Simulation summary

rhombohedral CuMn$_{3}$Fe$_{8}$O$_{16}$ (space group R3m) was studied in r2SCAN+U, where its field gradient Vzz (Cu) equals -6.52 ×10²¹ V/m², its field gradient's asymmetry (Cu) equals 0.00, its quadrupole coupling size (Cu) equals 34.7 MHz and its highest NQR line (Cu) equals 17.3 MHz.

CsRbNaBi (space group P-3m1) was studied in DFT-HSE06, where its computed band gap equals 0.5 eV.

In the lab, ScNi (Pm-3m) shows a volume of 15.94 Å³/atom (diffraction). orthorhombic ScNi (space group Cmcm) was studied in DFT-r2SCAN, where its volume equals 16 Å³/atom.

tetragonal Ba$_{8}$AuAs$_{5}$ (space group I$\bar{4}$) was studied in r2SCAN+rVV10, where its shear modulus equals 19.4 GPa, its Young's modulus equals 48.5 GPa, its Poisson ratio equals 0.25, its density equals 5.67 g/cm³, its hydrostatic bulk modulus equals 32.8 GPa and its universal anisotropy index equals 0.39.

Within r2SCAN+U, MgMnP4O12 (space group C2/c) is found to have a gap slope with pressure of -66.1 meV/GPa, a computed gap slope with log volume of 4.16 eV, a computed least direct gap slope with log volume of 3.97 eV, a log moment slope with log volume of 0.02 and a hydrostatic bulk modulus of 62.9 GPa.

orthorhombic GeB$_{4}$O$_{7}$ (space group Pmn2$_{1}$) was studied in DFT-r2SCAN, where its electrons per atom (filled shells, Ge 4s) equals 1.8, its band centre from the valence band top (filled shells, Ge 4s) equals -4.46 eV, its electrons per atom (filled shells, Ge 4p) equals 1.1, its band centre from the valence band top (filled shells, Ge 4p) equals -3.69 eV, its electrons per atom (filled shells, B 2p) equals 1.1 and its band centre from the valence band top (filled shells, B 2p) equals -7.04 eV.

monoclinic Sc$_{2}$Pt$_{2}$GeSi$_{3}$ (space group Cm) was studied in DFT-r2SCAN, where its computed band gap with spin-orbit coupling equals 0.00 eV.

orthorhombic V$_{5}$Co (space group Cmmm) was studied in DFT-r2SCAN, where its states at the Fermi level per eV per atom of its element (V 3d) equals 0.88 and its states at the Fermi level per eV per atom of its element (Co 3d) equals 0.43.